Computed values

copper iridium sulfide CuIrS₂ in P2₁/m
functional: r2SCAN
a-axis lattice constant: 6.199 Å
b-axis lattice constant: 3.582 Å
cell length c: 6.908 Å
density ρ: 7.256 g cm⁻³
avg. NN distance rNN: 2.199 Å
lattice parameter β (conventional cell): 107.3 °

Ta3B4 in Immm
functional: r2SCAN
a-axis lattice constant: 3.135 Å
b-axis lattice constant: 3.285 Å
cell length c: 14.01 Å
density ρ: 13.49 g cm⁻³
avg. NN distance rNN: 2.063 Å
mean nearest-neighbour (NN) distance of boron for a coordination number of 2: 1.832 Å
expt.: a = 3.133 Å (on the paper's own axes), density = 13.6 g/cm³ (δ, orthorhombic, theoretical density)

AlInPAs in P3m1, -1.5% uniaxial strain parallel to [11̄00]
functional: r2SCAN
a-axis lattice constant: 4.045 Å
cell length c: 6.727 Å
density ρ: 4.272 g cm⁻³
avg. NN distance rNN: 2.430 Å
minimum first-shell distance around Al: 2.366 Å
largest Al–ligand distance in the first coordination shell: 2.482 Å

Mg₂BaSeS₂ in Immm
functional: r2SCAN
a-axis lattice constant: 4.135 Å
b-axis lattice constant: 5.275 Å
cell length c: 13.30 Å
density ρ: 3.765 g cm⁻³
avg. NN distance rNN: 2.657 Å
minimum first-shell distance around S: 2.496 Å

molybdenum tungsten oxide Mo₃WO₁₂ in P1, -1.5% isotropic strain within the (001) plane
functional: r2SCAN
a-axis lattice constant: 5.066 Å
b-axis lattice constant: 5.197 Å
cell length c: 7.866 Å
density ρ: 5.322 g cm⁻³
avg. NN distance rNN: 1.760 Å
out-of-plane strain ε⊥ for the (001) orientation: 0.980 %

manganese aluminium boride MAB phase, +2% uniaxial strain parallel to [100]
functional: r2SCAN
a-axis lattice constant: 2.926 Å
b-axis lattice constant: 10.93 Å
cell length c: 2.807 Å
density ρ: 5.864 g cm⁻³
avg. NN distance rNN: 2.003 Å
minimum first-shell distance around Mn: 2.131 Å
expt.: Mn2AlB2 (Cmmm): a = 2.921, b = 11.071, c = 2.897 Å (single crystal, 296 K, single-crystal X-ray diffraction, on the paper's own axes)

scandium indium bismuth oxide ScInBiO₂ in I4mm, -1.2% isotropic strain within the (001) plane
functional: r2SCAN
a-axis lattice constant: 3.687 Å
cell length c: 13.22 Å
density ρ: 7.405 g cm⁻³
avg. NN distance rNN: 2.335 Å
minimum first-shell distance around Bi: 3.333 Å
largest Bi–ligand distance in the first coordination shell: 3.798 Å

Ga₂CdSe₂Te₂ in C2
functional: r2SCAN
a-axis lattice constant: 8.396 Å
b-axis lattice constant: 11.26 Å
cell length c: 5.983 Å
density ρ: 5.354 g cm⁻³
avg. NN distance rNN: 2.526 Å
lattice parameter β (conventional cell): 133.1 °